{"compound": "amorphous SiO2 with 4.1 OH groups per square nanometer and the Mo(CO)5 adsorbate left when Mo(CO)6 reacts and CO leaves", "system": "reaction Mo(CO)5* + H2 → Mo(CO)5(H2) (which leaves the surface), 1.45 nm² cell, gas at 10 Pa", "method": "transition-state theory on HSE06-D3(BJ)//r2SCAN+rVV10", "remark": "not checked against measurements; one patch of a glass that a learned potential made; the slab has a lower form", "Arrhenius activation energy of the reaction from the adsorbed state (250 °C) [eV]": 0.40, "log10 of the rate constant of the reaction from the adsorbed state in s⁻¹ (250 °C)": 6.8, "log10 of the reverse rate constant in s⁻¹ (250 °C)": 10.0, "Arrhenius activation energy of desorption of the gaseous product (250 °C) [eV]": 0.86, "log10 of the rate constant of desorption of the gaseous product in s⁻¹ (250 °C)": 9.8, "log10 of the reaction probability per collision (250 °C)": -4.8}
{"compound": "D022 titanium trialuminide", "space_group": "I4/mmm, no. 139", "method": "optB88-vdW//rev-vdW-DF2", "formation energy [eV per atom]": -0.40, "measured": "formation enthalpy = -147.7 kJ/mol (298 K, direct reaction calorimetry)"}
{"compound": "bare CoSi2(111), ending in a Si-Co-Si trilayer", "system": "O atom (bonded to C, and to Si of the surface) of intact adsorbed HCOOH, coverage 0.91 per nm²", "method": "PBEsol ΔSCF on r2SCAN+rVV10 geometries", "remark": "not checked against measurements; at best metastable, as a reacted form is lower", "core-level O 1s binding-energy shift (relative to O bonded to C in gaseous HCOOH, after adding the adsorbate-free surface's work function) [eV]": -0.66}
{"compound": "gaseous SiOF2", "system": "name: difluorooxosilicon", "method": "r2SCAN-D4//ωB97X-D3(BJ)", "remark": "not checked against measurements", "vertical electron affinity [eV]": 0.60, "adiabatic electron affinity [eV]": 1.68, "anion vertical detachment energy [eV]": 2.85}
{"compound": "HfHF3···SiH3SiH2F product complex formed by gas-phase ligand exchange between HfF4 and Si2H6", "system": "singlet", "method": "PW6B95-D3(BJ)//ωB97X-D3(BJ)", "remark": "not checked against measurements", "enthalpy at 298 K relative to the separated reactants [kJ/mol]": 53.7}
{"compound": "γ-indium monoselenide", "system": "interstitial Cu atom, with the pure elements as reservoirs", "method": "rev-vdW-DF2 with HSE06 band edges", "remark": "a lower state may be missing; not checked against measurements", "formation energy with Fermi level in mid gap [eV]": 0.94, "most stable charge with Fermi level in mid gap [e]": 1}
{"compound": "the gas-phase reaction La(OtBu)3 → La(OH)(OtBu)2 + Me2C=CH2", "method": "PBE0-D3(BJ)", "remark": "not checked against measurements", "reaction enthalpy at 298 K [kJ/mol]": 74.8, "reaction entropy at 298 K and 1 bar [J/(mol K)]": 198}
{"compound": "Sn solutes at the coherent Σ3 (112) twin, tilt axis [1-10], in bcc Mo", "system": "substituting for Mo, 8.22 solute atoms per nm²", "method": "PBEsol + Landauer transport", "remark": "the same calculation in r2SCAN missed its lab check on pure metals' clean boundaries; the solute changed the boundary's structure; may not be converged", "specific resistance added to the clean boundary's [fΩ m²]": 0.501, "specific resistance [fΩ m²]": 1.15, "mean electron reflection probability [%]": 58.8, "Landauer conductance per area [×10¹⁵ S/m²]": 0.5114}
{"compound": "the gas-phase ligand exchange SiH(N(CH3)2)3 + AlH3 → SiH2(N(CH3)2)2 + AlH2(N(CH3)2)", "method": "transition-state theory with Eckart tunneling on PBE0-D3(BJ)//ωB97X-D3(BJ)", "remark": "not checked against measurements; overstated, as the saddle lies below the reactants", "log10 of the rate constant in cm³ molecule⁻¹ s⁻¹ (100 °C, high-pressure limit)": -9.4, "log10 of the rate constant in cm³ molecule⁻¹ s⁻¹ (200 °C, high-pressure limit)": -9.3, "log10 of the rate constant in cm³ molecule⁻¹ s⁻¹ (300 °C, high-pressure limit)": -9.6, "log10 of the rate constant in cm³ molecule⁻¹ s⁻¹ (400 °C, high-pressure limit)": -10.2}
{"compound": "gas-phase reaction CoCp(CO)2 + Si(NH2)4 → Co(NHSi(NH2)3)(CO)2 + CpH", "system": "second reactant: a molecular model of an amino group; surface modeled: silicon nitride", "method": "PBE0-D3(BJ)//ωB97X-D3(BJ)", "remark": "not checked against measurements; the new group bends back onto the metal, which a surface may not allow; a ground state's spin is unsure", "reaction enthalpy at 298 K [kJ/mol]": 105.9}
{"compound": "clean mixed-dimer InP(001)-(2×4) surface", "system": "neutral Zn atom on In's site, 2.77 nm² cell", "method": "rev-vdW-DF2//r2SCAN+rVV10", "remark": "r2SCAN+rVV10 missed its lab check", "segregation energy from the sixth atomic layer to the top atomic layer (negative if favourable) [eV]": 0.01, "segregation energy from the sixth atomic layer to the second atomic layer (a fourfold site next to two cations) (negative if favourable) [eV]": -0.05, "segregation energy from the sixth atomic layer to the second atomic layer (a threefold site next to one cation) (negative if favourable) [eV]": -0.28, "segregation energy from the sixth atomic layer to the fourth atomic layer (negative if favourable) [eV]": -0.07}
{"compound": "gas-phase dissociation Ru(Me-amd)2(CO)2 → Ru(Me-amd)2(CO) + CO", "system": "Me-amd: N,N'-dimethylacetamidinato", "method": "ωB97M-V//ωB97X-D3(BJ)", "remark": "not checked against measurements", "bond dissociation energy at 0 K [eV]": 1.65}
{"compound": "wurtzite gallium nitride", "space_group": "P6_3mc, no. 186", "system": "defect pair of an interstitial H atom and a native N interstitial, charge 0, C1 symmetry, local vibrational mode: the highest of 8, mainly a stretch of N-H", "method": "RPBE at r2SCAN's lattice", "harmonic wavenumber [cm-1]": 3187}
{"compound": "HCl_ads → Cl_ads + H_ads step on Si-terminated TiSi2(111) with the C54 structure", "method": "optB88-vdW//rev-vdW-DF2", "remark": "not checked against measurements", "reaction energy (each species adsorbed separately) [eV]": -1.04}
{"compound": "the gas-phase ion-pair formation e⁻ + Et2O → CH3CHOCH2CH3⁺ + H⁻ + e⁻", "system": "parent molecule: diethyl ether", "method": "r2SCAN-D4//ωB97X-D3(BJ)", "remark": "not checked against measurements", "thermochemical threshold energy at 0 K [eV]": 9.32}
{"compound": "Si-terminated hexagonal MoSi2(10-11) with adsorbed CH3C", "method": "rev-vdW-DF2", "net Bader charge on the adsorbate [e]": -1.68, "work function change on adsorption (one adsorbate per 1.07 nm²) [eV]": -0.25, "highest harmonic wavenumber of the adsorbate [cm-1]": 3002}
{"compound": "amorphous InGaZnO4 generated with a cooling rate of 3 K/ps", "system": "O atom (of a hydroxyl; neighbours Zn at 1.97 Å (which has 4 O), Zn at 2.05 Å (4 O), In at 2.23 Å (6 O); H at 0.988 Å; 0.99 Å from the defect) at interstitial H (charge +1; as a hydroxyl; nearest metals In at 2.3 Å, Zn at 2.4 Å, Zn at 2.4 Å, Ga at 2.7 Å and In at 2.8 Å)", "method": "HSE06 ΔSCF on r2SCAN geometries", "remark": "a learned potential made the glass; includes a lasting rearrangement of the glass; without the cell's charged background, about 0.2 eV higher per unit of positive charge", "core-level O 1s binding-energy shift (relative to its element's mean in the defect-free film) [eV]": 1.23}
{"compound": "reaction [Zr(H3SiO4)(OH)3(H2O)2](aq) ⇌ [Zr(H3SiO4)(OH)4(H2O)]⁻(aq) + H⁺(aq)", "system": "ligand, in any protonation state: silicate", "method": "PBE0-D3(BJ)/SMD//B3LYP-D4 with no outer waters and a literature proton hydration energy", "remark": "the same calculation in ωB97M-V/SMD missed its lab check; the method's mean absolute error on like measurements is 4.1 log units", "pKa at 25 °C": 10.3}
{"compound": "gas-phase reaction InH2(iPr) → InH + C3H8", "method": "CCSD(T)//PBE0-D3(BJ)", "remark": "not checked against measurements", "reaction enthalpy at 298 K [kJ/mol]": -45.1}
{"compound": "reaction CuCl* → Cu* + Cl* on Al-terminated θ-CuAl2(001) precovered with 6.8 CH3 per nm²", "system": "1.46 nm² cell", "method": "harmonic transition-state theory on r2SCAN+rVV10//rev-vdW-DF2", "remark": "the same calculation in rev-vdW-DF2 missed its lab check on clean surfaces' barriers; the saddle has no imaginary mode on a rigid slab; the surface itself rearranges; the layer rearranges into a higher form than its reference, and a lower one may exist", "log10 of the reaction probability per collision from the gas (300 °C, if the layer doesn't block it)": 0.0}
{"compound": "CH3CO on the (10-15) surface of ruthenium", "method": "optB88-vdW//rev-vdW-DF2", "remark": "the same calculation in rev-vdW-DF2 missed its lab check", "formation energy (against CH4(g), H2O(g) and H2(g)) [eV]": 1.09}
{"compound": "CH4 on the (111) surface of nickel", "method": "r2SCAN+rVV10//rev-vdW-DF2", "remark": "the same calculation in rev-vdW-DF2 missed its lab check", "adsorption energy (negative if bound) [eV]": -0.16}
{"compound": "amorphous HfO2 with 6.7 OH per nm²", "system": "reaction [C2H3O2]* + Hf(MeCp)2Me2 → Me* + [C2H3O2]Hf(MeCp)2Me* (Hf(MeCp)2Me2 = dimethylbis(methylcyclopentadienyl)hafnium) at a full inhibitor layer of acetic acid (bound by AcOH + OH* → C2H3O2* + H2O; 6.7 per nm²), less one molecule per cell,, 1.19 nm² cell", "method": "r2SCAN+rVV10", "remark": "one patch of a glass that a learned potential made", "Bader charge of the reacting O atom at the transition state [e]": -1.30, "Bader charge of the reacting C atom at the transition state [e]": -0.56}
{"compound": "gaseous ReO2(OMe)", "system": "name: methoxodioxorhenium", "method": "ωB97X-D3(BJ)", "shortest Re-O distance (center to ligand) [Å]": 1.683, "longest Re-O distance (center to ligand) [Å]": 1.821, "smallest O-Re-O angle [degrees]": 115, "largest O-Re-O angle [degrees]": 124}
{"compound": "beta-silicon nitride", "system": "Pt substitutional on Si, charge -4, Pt relaxed off the site, no free-carrier scattering, 1e20 defects/cm³", "method": "PBEsol (partly with r2SCAN force constants) + T-matrix and Boltzmann transport", "remark": "the same calculation in r2SCAN missed its lab check on dopants that give free carriers; this method makes the pure crystal's conductivity far too high", "mean phonon-defect scattering rate from the mass change alone (2 THz) [ns⁻¹]": 10, "mean phonon-defect scattering rate from the mass change alone (3 THz) [ns⁻¹]": 130, "mean phonon-defect scattering rate from the mass change alone (4 THz) [ns⁻¹]": 460, "mean phonon-defect scattering rate from the mass change alone (6 THz) [ns⁻¹]": 130, "mean phonon-defect scattering rate from the mass change alone (8 THz) [ns⁻¹]": 79, "mean phonon-defect scattering rate from the mass change alone (12 THz) [ns⁻¹]": 67}
{"compound": "atomic F adsorbed on bare Si(100), with buckled dimers (p(2×2))", "system": "coverage 0.85 per nm²", "method": "r2SCAN+rVV10", "remark": "this method missed its lab check", "adsorption energy (negative if bound) [eV]": -5.67, "adsorption energy (against half a free F2 molecule) [eV]": -4.80}
{"compound": "amorphous phase of In-Ga-Zn-O with 3:1:1 cation stoichiometry", "system": "In atom (bonded to 6 O; to 7 O without the defect; 3.85 Å from the defect) at an O vacancy (charge +2; the missing O was bonded to 2 In and 1 Ga; nearest metals Ga at 1.9 Å, In at 2.2 Å, In at 2.2 Å, In at 3.4 Å and In at 3.8 Å)", "method": "LAK on r2SCAN geometries", "remark": "such values missed their lab check, which had only other elements; a learned potential made the glass; includes a lasting rearrangement of the glass", "quadrupole coupling C_Q of ¹¹⁵In [MHz]": -354}
{"compound": "corundum (alumina)", "system": "interstitial N atom, charge +1, spin 1, about C1 symmetry, nucleus: O with 4 Al at 1.84 to 2.01 Å, 2.57 Å from the atom with the most spin", "method": "r2SCAN on HSE06 geometries", "remark": "a lower, rearranged state exists; the ground state is unsure; in a test radical the isotropic part was over 25% off the all-electron value", "isotropic ¹⁷O hyperfine coupling a [MHz]": -7.61, "axial ¹⁷O hyperfine coupling b (A∥ = a + 2b) [MHz]": -3.69}
{"compound": "oxygen-vacancy–nitrogen complex near the interface of an amorphous Al2O3 film on amorphous InGaZnO4", "system": "0.6 Å into the amorphous Al2O3 from interface 1", "method": "DFT-r2SCAN", "remark": "one site in one model; a lower structure may be missing; includes a wider rearrangement of the stack; not checked against measurements", "binding energy (positive if bound) relative to a free N atom (charge +2 before and after) [eV]": 1.13, "binding energy (positive if bound) relative to a free N atom (Fermi level at mid-gap of amorphous InGaZnO4) [eV]": 1.13}
{"compound": "zincblende aluminum arsenide", "space_group": "F-43m, no. 216", "system": "Na substitutional on Al", "method": "r2SCAN with HSE06 band edges", "remark": "a further charge may be stable", "highest stable charge [e]": 1, "lowest stable charge [e]": -2}
{"compound": "t-phase HfO2 (P42/nmc) with 6.25% Y (cation-site basis) and 1.56% compensating O vacancies (O-site basis)", "system": "stress-free, one quasi-random Hf30Y2O63 cell", "method": "r2SCAN+rVV10", "mean Bader charge of Y [e]": 2.26, "mean Bader charge of Hf [e]": 2.74, "mean Bader charge of O [e]": -1.38}
{"compound": "gaseous InMeF2", "system": "name: difluoro(methyl)indium", "method": "ωB97M-V without VV10//ωB97X-D3(BJ)", "remark": "not checked against measurements", "mean static electronic polarizability [Å³]": 6.76}